formula & symmetry & expt. & theory & remark & E_form [eV atom⁻¹] \\
\hline
TiTaRu2Al4 & P4mm & - & HSE06 & doubtful: it includes the strain energy of another functional's geometry & -0.5 \\
Sb₂Ga₂PAs₃ & F4̄3m, no. 216 & - & r2SCAN & - & 0.1 \\
CsMnOSe & P4/nmm, no. 129 & - & BEEF-vdW & not the ground state & -0.5 \\
1T-chromium disulfide & - & - & OFR2 & doubtful: it includes the strain energy of another functional's geometry & -0.7 \\
Ba₂NiPtO₆ & P3m1, no. 156 & - & r2SCAN & doubtful: it includes the strain energy of another functional's geometry & -1.8 \\
Ag₂AlBiO₄ & P2/m, no. 10 & - & SCAN & doubtful: it includes the strain energy of another functional's geometry & -1.4 \\
Sc₃Cu₂Hg & P4/mmm, no. 123 & - & r2SCAN & - & -0.4 \\
Mo₃Se₄Te₂ & P3m1, no. 156 & - & rev-vdW-DF2 & - & -0.5 \\
Zn₂SSe & Pm, no. 6 & - & PBEsol & - & -0.7 \\
Cu₂HfTe₃ & P2₁/m, no. 11 & - & PET-OMat-S (machine-learned potential) & doubtful: it includes the strain energy of another functional's geometry & -0.5 \\
Mg₂SiTe₄ & I4̄2m, no. 121 & - & HSE06 & - & -0.6 \\
MgSn₂Zn₃O₆ & P4mm, no. 99 & - & PBEsol+D3(BJ) & doubtful: it includes the strain energy of another functional's geometry & -1.3 \\
Zr₄Si₂CN & P3̄m1, no. 164 & - & r2SCAN & - & -1.1 \\
Mg₂VO₃ & C2/m, no. 12 & - & rMS-RPBEl & doubtful: it includes the strain energy of another functional's geometry & -2.3 \\
Ba₂SrIn₃Si₃H₃ & R3, no. 146 & - & HSE06 & - & -0.4 \\
MgHg2S3 & Cc & - & PBEsol & - & -0.6 \\
CO2-III & Cmce & - & r²SCAN+D3(BJ)-ATM & - & -1.4 \\
MnPtSe4 & C2/m & - & MS2 & doubtful: it includes the strain energy of another functional's geometry & -0.5 \\
Cs2PdSe2 & Immm & - & WC & - & -1.0 \\
Sc₂MnCuSn₄ & Amm2, no. 38 & - & r2SCAN & doubtful: it includes the strain energy of another functional's geometry & -0.3 \\
Mg₃Hg₃Se₄Te₂ & P3m1, no. 156 & - & LDA & - & -0.6 \\
Nb₈CuNi₃Ag₁₂ & R3̄m, no. 166 & - & r2SCAN & - & 0.4 \\
Li₂RaTiSe₄ & I4̄2m, no. 121 & - & MS0 & - & -1.5 \\
LaNa₃Te₃ & R3̄, no. 148 & - & PBEsol & - & -1.1 \\
Sc8SnSi3N2 & Amm2 & - & PET-OMat-S (machine-learned potential) & - & -1.0 \\
CsCl-type uranium antimonide & - & USb (Fm-3m): formation enthalpy = -138.1 kJ/mol (298.15 K, National Bureau of Standards selected thermochemical value) & HSE06 & - & -0.8 \\
Zr₃NbMg₂C₂ & P3m1, no. 156 & - & HSE06 & - & -0.5 \\
TaMo2Se4Te2 & P3m1 & - & vdW-DF & doubtful: it includes the strain energy of another functional's geometry & -0.4 \\
TiTa2W6 & P-31m & - & PBEsol & - & -0.1 \\
Cd₃LaZr₂ & P4/mmm, no. 123 & - & SevenNet-l3i5 (machine-learned potential) & doubtful: it relaxed to a cell whose proportions differ from the given one's by over 8% & -0.1 \\
KAlSe₂ & I4/mcm, no. 140 & - & PBEsol+D3(BJ) & doubtful: it includes the strain energy of another functional's geometry & -1.1 \\
CoCuAuAgSn₄ & Cm, no. 8 & - & HSE06 & doubtful: it includes the strain energy of another functional's geometry & 0.0 \\